Calculated properties

According to vdW-DF2, CdI2-type CoBr2 has a shear modulus (isotropic average) of 9.50 GPa, a polycrystalline elastic modulus E of 24.9 GPa, an aggregate Poisson's ratio of 0.310, an elastic stiffness c11 of 55.7 GPa, an elastic stiffness c12 of 24.0 GPa and an elastic stiffness c13 of 9.3 GPa.
At the DFT-PBEsol level, CaFeSi2O6 (space group C2/c) shows a mean atomic volume of 11 Å3/atom. When CaFeSi2O6 (C2/c) is measured, the volume is 11.25 Å³/atom (diffraction).